Task: estimate the HSEsol result for Ru2Al3 in I4/mmm.
Answer: lowest optical phonon at the zone centre (negative if imaginary) 154.7 cm⁻¹

Q: What does DFT (PBEsol) give for hexagonal diamond Si in P63/mmc (-2% biaxial strain in the (11-20) plane)?
A: The energy relative to the unstrained cell is 10.46 meV/atom and the mean in-plane stress, positive in tension is -4.212 GPa.

Task: estimate the HSE06+D3(BJ) result for CuAlCOCl4 in P-1 (+1% uniaxial strain along [100]) (remark: doubtful: the cell may not be fully relaxed).
Answer: calculated band gap 5.52 eV

Q: What does PET-OMat-S+D3(BJ) (machine-learned potential) give for CsBiTe2 in R3m?
A: The bulk modulus is 27 GPa.

Task: estimate the DFT (PBEsol) result for Sn4Si3Ge3 in Cm.
Answer: formation energy 0.08 eV per atom

Q: What does revM11 give for Al2CO in P-4m2?
A: The calculated smallest direct gap is 7.651 eV.

Task: estimate the HSE06 hybrid DFT result for GaSbAs2 in R-3m.
Answer: elastic Debye temperature 315.8 K

Q: What does HSE06 hybrid DFT give for Mg2Sc2Pd in I4/mmm?
A: The density of states within about 0.2 eV of the Fermi level is 0.393 states/eV per atom.

Task: estimate the DFT-LDA result for Sc4Zr2In2ON in I4/mmm.
Answer: volume 16.8 Å³ per atom

Task: estimate the HISS+SOC result for Na3AuI2 in I4/mmm.
Answer: elastic Debye temperature 145.7 K

Task: estimate the DSH result for Mg6TiO8 in Fm-3m (-0.75% uniaxial strain along [001]).
Answer: calculated band gap 7.74 eV

Measurements on MgSiN2 (Pna21) find a static permittivity of 10 (powder).
Q: What does DFT (PBEsol) give for magnesium silicon nitride in Cm?
A: The static dielectric constant is 8.9.

Task: estimate the r2SCAN+D3(BJ) result for CuCl3 in C2/m.
Answer: largest spin moment on one atom 0.783 μB

Q: What does DFT (PBEsol) give for Ga2Sc3N5 in R3m?
A: The mean electron effective mass is 0.25 electron masses.

Q: What does PET-MAD-S 1.6 (machine-learned potential) give for In5GaAs3Bi3 in P3m1?
A: The formation energy is -0.17 eV per atom.

Task: estimate the HSE06 hybrid DFT result for Mg3Cu2In in P4/mmm ((001)-plane biaxial strain: +1.5%, cell clamped out of plane).
Answer: density of states within about 0.2 eV of the Fermi level 0.283 states/eV per atom

Experiment gives YVO4 (I41/amd) a thermal conductivity of 9.5 W/(m K) (single crystal, along c, undoped, approximate literature average). Experiment gives YVO4 (zircon, I41/amd) a thermal conductivity of 9.6 W/(m K) (single crystal, along a, 300 K, undoped). Experiment gives unstrained YVO4 (I41/amd) a thermal conductivity of 8.9 W/(m K) (in the basal plane, 295 K, quasi-one-dimensional flash method).
Task: estimate the DFT (PBEsol) result for YVO4 in I41/amd (+0.5% uniaxial strain along [001]).
Answer: lowest optical phonon at the zone centre (negative if imaginary) 89.15 cm⁻¹, mean lattice thermal conductivity at 300 K 7.686 W/(m K), lattice thermal conductivity across the c axis at 300 K 6.751 W/(m K), lattice thermal conductivity along the c axis at 300 K 9.558 W/(m K) and mean lattice thermal conductivity at 300 K with a single isotope of each element 7.694 W/(m K)

Task: estimate the DFT (PBEsol) result for Mg2Cd2SeS3 in P1.
Answer: bulk modulus 55 GPa

Q: What does rMGGAC give for Nb4Rh in R-3m?
A: The calculated band gap is 0.00 eV.

Task: estimate the PET-OMAD-S (machine-learned potential) result for Sn3Si2 in R3m.
Answer: shear modulus (Hill average) 24.31 GPa, Young's modulus (Hill average) 63.24 GPa, elastic constant C11 89.05 GPa, elastic constant C12 36.59 GPa, elastic constant C13 31.34 GPa and elastic constant C33 99.87 GPa

Task: estimate the SevenNet-l3i5 (machine-learned potential) result for EuAgSF in P4/nmm.
Answer: formation energy -1.99 eV per atom

Q: What does PET-OMat-S+D3(BJ) (machine-learned potential) give for Cs2SnBr4I2 in I4/mmm?
A: The elastic constant C44 is 8.09 GPa, the Poisson's ratio (Hill average) is 0.296, the longitudinal speed of sound in a polycrystal is 2.097 km/s, the transverse speed of sound in a polycrystal is 1.128 km/s and the elastic Debye temperature is 110.5 K.

Task: estimate the DFT (PBEsol) result for Sc2MnAuC in P4/mmm (at 4 gigapascals) (remark: not the ground state; doubtful: a reported test of magnetic order or of stability may not show what is said of it).
Answer: largest spin moment on one atom 0.000 μB

Task: estimate the HSE06 hybrid DFT result for LaIr3Ge2 in P6/mmm.
Answer: calculated band gap 0.00 eV